Calculated properties

Task: estimate the AM05 result for orthorhombic WP2 (applied [010]–[100] shear of +2.25%).
Answer: DOS within ~0.2 eV of E_F 0.179 states/eV per atom

Task: estimate the TPSS result for MgNi2In [P6_3/mmc].
Answer: formation enthalpy -0.14 eV atom⁻¹

In the lab, In2S3 (R-3c) shows a volume of 21.83 Å³/atom (diffraction).
Q: What does PET-MAD-S 1.6+D3(BJ) (machine-learned potential) give for In2S3 [Cm]?
A: The volume per atom is 22.7 A^3/atom.

Q: What does r²SCAN give for Fr3CsPt2H4 [Amm2]?
A: The min. optical phonon freq. at Γ (imag. as negative) is 22.08 cm^-1.

Q: What does r2SCAN+rVV10 give for CuC2N2S2 [P-1]?
A: The net spin moment is 0.00 μB/atom.

Task: estimate the HSE06 result for CsSbBr6 [R-3].
Answer: volume per atom 39.4 A^3/atom

Q: What does PBEsol give for RbAg3Te2 [P-3m1]?
A: The orientationally averaged effective hole mass (harmonic average) is 0.454 m₀, the shear modulus (VRH average) is 7.94 GPa, the isotropic Young's modulus in the Voigt–Reuss–Hill (VRH) scheme is 19.83 GPa, the elastic stiffness constant C11 is 32.40 GPa and the elastic stiffness constant C12 is 10.18 GPa.

Task: estimate the LDA result for ordered Ga0.5Sc0.5YN2 [Cm].
Answer: volume per atom 12.3 A^3/atom

Task: estimate the HSE06 result for CaYSeS [R3m] (+3.6% shear strain between [0001] and [1-100]).
Answer: DOS within ~0.2 eV of E_F 0.307 states/eV per atom, average band velocity magnitude at E_F 6.887 10⁵ m/s, strain energy per atom 5.719 meV per atom and τ 2.238 GPa

Q: What does TASK give for Ca2BeN2 [I4/mmm]?
A: The calculated lowest direct bandgap is 2.487 eV.

Q: What does PBEsol give for Ba4Te3S [Pm-3m]?
A: The formation enthalpy is -1.82 eV atom⁻¹.

Task: estimate the r2SCAN+D3(BJ) result for Zn6ZrO8 [Fm-3m].
Answer: volume per atom 10.6 A^3/atom

Q: What does HSE06 give for Au4In7Pd [P-43m]?
A: The DOS within ~0.4 eV of E_F is 0.355 states/eV per atom and the ω_max(Γ) of the simulation cell is 155.6 cm^-1.

Task: estimate the LDA result for Hf8Rh2AgAu [I4/mmm] (-3% biaxial strain in the (110) plane, other dimensions held).
Answer: calculated band gap E_g 0.00 eV

Q: What does r2SCAN+rVV10 give for SrLi2S2 [P-3m1]?
A: The orientationally averaged effective hole mass (harmonic average) is 0.662 m₀.

Task: estimate the r²SCAN result for HfNbV2C4 [Cmmm].
Answer: DOS within ~0.2 eV of E_F 0.503 states/eV per atom

Task: estimate the PBEsol result for ordered GaP0.125As0.375Sb0.5 [R3m].
Answer: formation enthalpy -0.19 eV atom⁻¹

Q: What does PET-OMat-S (machine-learned potential) give for Ti3Mn2Fe [P4/mmm] (+3% biaxial strain in the (001) plane, other dimensions held)?
A: The strain energy per atom is 26.76 meV per atom and the average of the two in-plane principal stresses (tension taken as positive) is 10.12 GPa.

Task: estimate the mBEEF result for NaAlO2 [I-42d].
Answer: volume per atom 12.1 A^3/atom

Task: estimate the MACE-MPA-0 (machine-learned potential) result for LaYCuZn [P4mm].
Answer: incompressibility 54 GPa

Q: What does LDA give for Cu2MgSnS2Se2 [C2]?
A: The formation enthalpy is -0.59 eV atom⁻¹.

Q: What does MEAM (force field) give for Cr2Co [Fd-3m] (-1% equibiaxial strain in (111))?
A: The strain energy per atom is 5.819 meV per atom and the average of the two in-plane principal stresses (tension taken as positive) is -7.438 GPa.

Task: estimate the r2SCAN+SOC result for Pt2AuLi3 [P4/mmm] (at 3 GPa).
Answer: DOS within ~0.2 eV of E_F 0.324 states/eV per atom

Task: estimate the PBEsol result for AlTaO4 [F-43m] (remark: without LO-TO splitting).
Answer: maximum zone-center phonon frequency (no LO-TO splitting) 1045 cm^-1

Task: estimate the WC result for GaAl2P3 [Immm] (remark: doubtful: it includes the strain energy of another functional's geometry).
Answer: formation enthalpy -0.27 eV atom⁻¹

Q: What does r2SCAN+D4 give for ordered In0.5Al0.5P0.5As0.5 [Pmm2] (in the InGaPAs lattice)?
A: The calculated band gap E_g is 1.46 eV.

Task: estimate the HSE06 result for Ag2CoAl3 [P4/mmm] (in the Ir2CoAl3 lattice) (remark: without LO-TO splitting).
Answer: maximum zone-center phonon frequency (no LO-TO splitting) 465 cm^-1

Q: What does PET-OMAD-S (machine-learned potential) give for Au4In7Cu [P-43m]?
A: The formation enthalpy is -0.16 eV atom⁻¹.

Q: What does r²SCAN give for Sr2BiSbO6 [R-3] (at 2 GPa)?
A: The min. optical phonon freq. at Γ (imag. as negative) is 67.54 cm^-1, the direction-averaged optical dielectric constant is 4.581, the mean long-wavelength refractive index is 2.140 and the linear birefringence (e-ray index minus o-ray index) is -0.083.

Q: What does SevenNet-0 (machine-learned potential) give for Tl2Se [P-3m1] (remark: doubtful: it relaxed to a cell whose proportions differ from the given one's by over 8%)?
A: The min. optical phonon freq. at Γ (imag. as negative) is 39.78 cm^-1.

Task: estimate the optB88-vdW result for In3Al2P4As [R3m].
Answer: calculated band gap E_g 1.17 eV

Task: estimate the PET-OMAD-S+D3(BJ) (machine-learned potential) result for ordered In0.125Ga0.875Se0.75S0.25 [P3m1] (under 1 GPa pressure).
Answer: volume per atom 22.1 A^3/atom